First-principles data

beta′-molybdenum(VI) oxide
functional: r²SCAN+U+rVV10
cell volume per atom: 12.8 Å³ per atom
observed: volume = 13.34 Å³/atom (diffraction)